Simulation summary

RbO$_{4}$I in F$\bar{4}$3m, #216, at 3 GPa
functional: GGA-PBE
remark: doubtful
mean distance to the nearest neighbour: 2.075 Å

MgZrTa2O8 in Cm, +2% biaxial strain in the (001) plane
functional: GGA-PBE
volume: 13.4 Å³/atom

bcc Ba
functional: r²SCAN
density of states within about 0.2 eV of the Fermi level: 1.230 states/eV per atom

ordered Sn$_{0.5}$Ge$_{0.5}$Sb$_{2}$Te$_{4}$, nanosheet, +2% uniaxial strain along a shortest lattice vector, other dimensions held
functional: HSE03
calculated band gap: 0.64 eV

Hg$_{2}$Zn$_{5}$S$_{6}$Se in R3m, #160, -0.75% biaxial strain in the (0001) plane
functional: WC
remark: doubtful: the gap is so narrow that the bands may be crossed or inverted
calculated band gap: 0.07 eV

Nowotny–Juza LiMgAs, +1.5% uniaxial strain along [001]
functional: GGA-PBE
lowest optical phonon at the zone centre (negative if imaginary): 236.2 cm⁻¹
mean electronic relative permittivity: 7.984
long-wavelength refractive index (mean over directions): 2.826

KBiO$_{3}$ in R$\bar{3}$c, #167
functional: GGA-PBE
remark: doubtful: the smearing may have much effect on the result; without LO-TO splitting
top optical phonon: 569 cm-1

HfPtSSe$_{3}$, nanosheet, +2% biaxial strain in its plane
functional: GGA-PBE
energy relative to the unstrained cell: 7.567 meV/atom
mean in-plane stress, positive in tension: 1.527 N/m

Fe$_{6}$CoPt in P4/mmm, #123
functional: GGA-PBE
net moment: 2.29 μB/atom

GeBi$_{4}$Te$_{7}$ in P$\bar{3}$m1, #164
functional: HSE
calculated band gap: 0.74 eV
measured: band gap 0.21 eV (powder, temperature dependence of resistivity in the intrinsic region)

NaTi$_{2}$O$_{3}$ in P$\bar{3}$m1, #164, -2.4% uniaxial strain along [11-20]
functional: LDA
density of states within about 0.2 eV of the Fermi level: 0.330 states/eV per atom

SrV$_{2}$As$_{2}$ in P$\bar{3}$m1, #164
functional: MACE-MPA-0 (machine-learned potential)
energy of formation: -0.54 eV/atom

AgCuZn$_{2}$ in P4/mmm, #123, +1.5% uniaxial strain along [110]
functional: WC
density of states within about 0.2 eV of the Fermi level: 0.256 states/eV per atom
mean Fermi velocity: 12.20 10⁵ m/s

LaLuAl$_{2}$O$_{6}$ in Imm2, #44
functional: GGA-PBE
calculated smallest direct gap: 4.560 eV

HfSnSi$_{2}$O$_{8}$ in I$\bar{4}$m2, #119
functional: GGA-PBE
lattice constant a: 6.608 Å
lattice constant c: 6.055 Å
density: 6.046 g/cm³
mean distance to the nearest neighbour: 1.724 Å

SiGe3 in P-6m2, +2% uniaxial strain along [1-100]
functional: Tersoff (force field)
lowest optical phonon at the zone centre (negative if imaginary): 74.76 cm⁻¹

ordered Ta$_{0.25}$Nb$_{0.75}$N in R$\bar{3}$m, #166, at 4 GPa
functional: revTPSS
density of states within about 0.2 eV of the Fermi level: 0.429 states/eV per atom

Ta$_{3}$VSe$_{10}$ in Amm2, #38
functional: PET-OMAD-S (machine-learned potential)
volume: 31.7 Å³/atom

ScLuTi$_{2}$O$_{6}$ in P$\bar{3}$m1, #164, at 5 GPa
functional: PET-OMat-S (machine-learned potential)
volume: 11.7 Å³/atom

In$_{5}$Cl$_{9}$ in R$\bar{3}$c, #167, -2.4% biaxial strain in the (0001) plane
functional: GGA-PBEsol
energy relative to the unstrained cell: 4.436 meV/atom
mean in-plane stress, positive in tension: -1.087 GPa

CuZr$_{2}$ in I4/mmm, #139
functional: revTPSS
volume: 18.9 Å³/atom
measured: volume 19.33 Å³/atom (diffraction)

RbGdSiS4 in P21
functional: PBE+U
volume: 27.0 Å³/atom

cubic ZrO2 in Fm-3m
functional: GW (G0W0 from PBE)
calculated band gap: 4.79 eV
measured: band gap 5.7 eV (cubic)

Ca$_{3}$ZrSn$_{2}$O$_{9}$ in Cmmm, #65
functional: MACE-MPA-0 (machine-learned potential)
remark: without LO-TO splitting
top optical phonon: 801 cm-1

Ni$_{2}$AgInBi in P3m1, #156
functional: SevenNet-0 (machine-learned potential)
shear modulus (Hill average): 19.38 GPa
Young's modulus (Hill average): 54.14 GPa
elastic constant C11: 118.9 GPa
elastic constant C12: 79.96 GPa
elastic constant C13: 67.17 GPa
elastic constant C33: 119.9 GPa

paraelectric LiNbO$_{3}$ in R$\bar{3}$c, #167, +3% uniaxial strain along [1-100]
functional: SCAN
volume: 11.0 Å³/atom
measured: unstrained LiNbO3 (R-3c): volume 10.29 Å³/atom (diffraction)

B$_{4}$NPAs$_{2}$ in P$\bar{4}$2m, #111
functional: r²SCAN
hole mass (harmonic mean over directions): 0.242 m_e

wurtzite GaSb in P63mc
functional: AM05
remark: doubtful
shear modulus (Hill average): 29.14 GPa
Young's modulus (Hill average): 72.23 GPa
elastic constant C11: 91.59 GPa
elastic constant C12: 32.17 GPa
elastic constant C13: 16.38 GPa
elastic constant C33: 102.4 GPa
measured: GaSb (F-43m): shear modulus 34.2 GPa (isotropic average of measured elastic constants); GaSb (cubic, F-43m): Young's modulus 76 GPa (298 K)

ordered AlSe$_{0.75}$S$_{0.25}$ in P3m1, #156, +3% biaxial strain in the (0001) plane, other dimensions held
functional: PBE+D3(BJ)
energy relative to the unstrained cell: 15.18 meV/atom
mean in-plane stress, positive in tension: 3.281 GPa

Co$_{6}$TiSiGe$_{5}$ in P6mm, #183, at 5 GPa
functional: PET-OMat-S (machine-learned potential)
volume: 12.4 Å³/atom

cubic CsPbBr$_{3}$, -0.75% biaxial strain in the (001) plane
functional: LDA
volume: 38.2 Å³/atom
measured: unstrained CsPbBr3 (Pm-3m): volume 40.45 Å³/atom (diffraction)

YScGaN$_{3}$ in Imm2, #44
functional: SevenNet-0 (machine-learned potential)
shear modulus (Hill average): 65.38 GPa
Young's modulus (Hill average): 175.7 GPa
Poisson's ratio (Hill average): 0.344
longitudinal speed of sound in a polycrystal: 7.019 km/s
transverse speed of sound in a polycrystal: 3.423 km/s
elastic Debye temperature: 497.6 K